First-principles data

- tungsten disulfide, 2D sheet: WC directionally averaged hole effective mass (harmonic mean) 0.410 mₑ
- orthorhombic Zr₂PbSrO₆ in Pmm2, #25, ε_biax = +1.6% in the (010) plane: DFT-LDA (remark: doubtful) directionally averaged hole effective mass (harmonic mean) 1.855 mₑ
- monoclinic Zr₂SiN₄ in Pm, #6: DFT-LDA (remark: doubtful) directionally averaged hole effective mass (harmonic mean) 1.946 mₑ
- trigonal BIn₂N₃ in P3m1, #156: GGA-PBEsol directionally averaged hole effective mass (harmonic mean) 0.150 mₑ
- Na2CO3 in C2/m, +0.75% biaxial strain in the (001) plane: PBEsol+D3(BJ) (remark: doubtful) directionally averaged hole effective mass (harmonic mean) 2.995 mₑ
- rhombohedral cadmium zirconate in R3c, #161, +1% biaxial strain in (101̄0), no Poisson relaxation: GGA-PBEsol directionally averaged hole effective mass (harmonic mean) 2.218 mₑ, mean in-plane stress (negative in compression) 3.626 GPa
- Sb₂SSeI₂, 2D sheet, biaxial in-plane strain ε = +1.5%: PBE+D3 (remark: doubtful) directionally averaged hole effective mass (harmonic mean) 2.667 mₑ
- T2-Al₂MgC₂: GLLB-SC directionally averaged hole effective mass (harmonic mean) 0.652 mₑ
- MoW₂S₃Se₃, 2D sheet: GLLB-SC directionally averaged hole effective mass (harmonic mean) 0.481 mₑ
- orthorhombic AlInGaN₃ in Imm2, #44: DFT-LDA directionally averaged hole effective mass (harmonic mean) 0.546 mₑ
- tetragonal HgZnI₄ in P4̄m2, #115: DFT-LDA directionally averaged hole effective mass (harmonic mean) 0.502 mₑ
- trigonal W₄S₇Se in P3m1, #156: GFN1-xTB (tight binding) directionally averaged hole effective mass (harmonic mean) 0.756 mₑ
- trigonal lithium metathioborate in P3m1, #156, -2% uniaxial deformation along [0001]: GGA-PBEsol directionally averaged hole effective mass (harmonic mean) 0.901 mₑ
- cubic silver niobate in Pm3̄m, #221: mBJ directionally averaged hole effective mass (harmonic mean) 1.496 mₑ
- rhombohedral Be₂KBO₃F₂ in R32, #155: PBE+D3(BJ) directionally averaged hole effective mass (harmonic mean) 2.687 mₑ
- Rb3NbSe4 in I-42m, at 1.5 GPa: revTPSS directionally averaged hole effective mass (harmonic mean) 2.501 mₑ
- ZnSnSe₂, 2D sheet: GGA-PBEsol directionally averaged hole effective mass (harmonic mean) 0.227 mₑ
- monoclinic Al₂GaN₂P in P2₁, #4: PBEsol+D3 (remark: doubtful) directionally averaged hole effective mass (harmonic mean) 0.488 mₑ
- hexagonal SnNaP in P6₃mc, #186: GGA-PBE directionally averaged hole effective mass (harmonic mean) 0.447 mₑ
- hexagonal titanium dioxide in P6₂22, #180: RPBE (remark: doubtful) directionally averaged hole effective mass (harmonic mean) 1.721 mₑ; vs measured: TiO2 (anatase, I41/amd): hole mass = 0.8 m_e
- monoclinic Al₃GaMg₂O₈ in C2/m, #12, -2.4% biaxial strain in (100), no Poisson relaxation: DFT-LDA (remark: doubtful) directionally averaged hole effective mass (harmonic mean) 1.663 mₑ
- 2H-tungsten diselenide, ε_biax = +1.5% in the (0001) plane: GFN1-xTB (tight binding) directionally averaged hole effective mass (harmonic mean) 0.686 mₑ, energy difference ΔE with respect to the unstrained lattice 5.234 meV per atom, mean in-plane stress (negative in compression) 2.894 GPa; vs measured: WSe2 (1H monolayer, P63/mmc): hole mass = 0.4 m_e (monolayer, doped, scanning SET compressibility)
- rhombohedral Zn₃CdSSe₃ in R3m, #160: GGA-PBEsol directionally averaged hole effective mass (harmonic mean) 0.243 mₑ, polycrystalline shear modulus in the Voigt-Reuss-Hill approximation 24.92 GPa, isotropic Young's modulus in the Voigt–Reuss–Hill (VRH) scheme 66.20 GPa, elastic constant C11 103.4 GPa, elastic constant C12 46.29 GPa
- monoclinic CsH₂SbO₄ in P2₁, #4, ε_biax = -2.25% in the (001) plane: GGA-PBE (remark: doubtful) directionally averaged hole effective mass (harmonic mean) 8.402 mₑ